Calculated properties

Task: estimate the PBE result for AuCd-type MoPt (+1.5% biaxial strain in the (010) plane).
Answer: volume per atom 16 A^3/atom

Q: What does PET-OMAD-S+D3(BJ) (machine-learned potential) give for GaBNAs (P-6m2) (-1% biaxial strain in the (0001) plane)?
A: The volume per atom is 15 A^3/atom.

Task: estimate the rev-vdW-DF2 result for Na2HgO2 (I4/mmm).
Answer: volume per atom 16 A^3/atom
When Na2HgO2 (I4/mmm) is measured, the volume is 15.58 Å³/atom (diffraction).

Q: What does revPBE give for alpha-Mg?
A: The volume per atom is 23 A^3/atom.
Experiment gives it a volume of 23.79 Å³/atom (diffraction).